Simulation summary

Compound & Symmetry & Case & experiment & Functional & Remark & V/N [Å3/atom] \\
\hline
orthorhombic MnAs$_2$ & No. 58 & - & - & SevenNet-0 (machine-learned potential) & - & 15.8 \\
orthorhombic Ca$_2$Rh$_2$Hg & No. 71 & - & - & PET-OMAD-S (machine-learned potential) & - & 21.0 \\
orthorhombic ordered Ba$_{0.5}$Sr$_{0.5}$Al$_2$S$_2$Se$_2$ & No. 21 & - & - & PET-OMat-S (machine-learned potential) & - & 27.2 \\
tetragonal CaGa$_3$Al$_4$ & No. 123 & - & - & N12 & - & 18.8 \\
monoclinic copper germanium telluride (Cu$_2$GeTe$_3$) & No. 8 & - & - & optPBE-vdW & - & 28.2 \\
BaSrAl3GaO8 & P3 & - & - & DFT (PBEsol) & - & 13.7 \\
cubic Ba$_2$ErPO$_6$ & No. 225 & under uniaxial strain of +1.6% in the [110] direction & - & DFT (PBEsol) & - & 12.7 \\
3C-gallium phosphide & - & - & volume = 20.24 Å³/atom (diffraction) & DFT (PBEsol) & - & 20.1 \\
orthorhombic Zr$_2$TaN$_3$ & No. 71 & - & - & hybrid DFT (HSE06) & - & 11.4 \\
hexagonal SrPdGa & No. 187 & - & - & SevenNet-l3i5 (machine-learned potential) & - & 25.4 \\
ReMoS3Te & P3m1 & at 1.5 GPa & - & DFT-LDA & - & 17.7 \\
Ir2CuZn4 & Cmmm & - & - & DFT (PBEsol) & - & 14.3 \\
orthorhombic Mo$_2$Ru$_2$CoIrSi$_6$ & No. 42 & - & - & hybrid DFT (HSE06) & - & 14.9 \\
tetragonal ZnNi$_2$Ga & No. 123 & - & - & SevenNet-l3i5 (machine-learned potential) & doubtful: it relaxed to a cell whose proportions differ from the given one's by over 8% & 12.3 \\
CaMnSiCO6 & R3 & - & - & PET-OMat-S (machine-learned potential) & - & 12.5 \\
trigonal LaAuMgSb$_2$ & No. 156 & - & - & DFT (r2SCAN) & - & 30.0 \\
In2AlN3 & P3m1 & - & - & DFT (r2SCAN) & - & 13.8 \\
monoclinic Cd$_2$Sn$_2$As$_2$BiSb & No. 5 & at a pressure of 2 GPa & - & HISS & - & 30.4 \\
hexagonal Rb$_6$ICl$_5$ & No. 189 & - & - & PET-OMAD-S (machine-learned potential) & - & 37.1 \\
orthorhombic In$_3$Ga$_2$AlSb$_6$ & No. 25 & - & - & r²SCAN+D3(BJ)-ATM & - & 31.6 \\
tetragonal TaRh$_2$Al & No. 123 & - & - & DFT-LDA & - & 14.0 \\
tetragonal ZrZnGa$_2$ & No. 123 & at a pressure of 1.5 GPa & - & hybrid DFT (HSE06) & - & 16.5 \\
orthorhombic ordered Sn$_{0.5}$Ge$_{2.5}$C & No. 35 & - & - & OFR2 & - & 18.0 \\
trigonal Mo$_3$Rh$_2$Pt & No. 156 & - & - & MS2 & - & 14.8 \\
trigonal SnPb$_5$S$_6$ & No. 162 & - & - & PET-OMat-S (machine-learned potential) & - & 27.1 \\
orthorhombic CdSnGeO$_4$ & No. 26 & - & - & DFT (r2SCAN) & - & 13.1 \\
tetragonal Cu$_4$Bi & No. 87 & - & - & HSE12 & - & 15.3 \\
orthorhombic Rh$_2$B & No. 58 & - & - & DFT (PBEsol) & - & 11.7 \\
trigonal RaMgPH & No. 156 & (0001)-plane biaxial strain: -0.5% & - & rVV10+SOC & - & 22.9 \\
orthorhombic Nb$_2$PtPd$_3$ & No. 25 & - & - & PET-OMAD-S (machine-learned potential) & - & 15.3 \\
tetragonal RuPt$_2$CuAl$_2$ & No. 115 & - & - & PET-MAD-S 1.6 (machine-learned potential) & - & 16.8 \\
NaLuO2 & P63/mmc & at 6 GPa & - & SCAN & - & 12.4 \\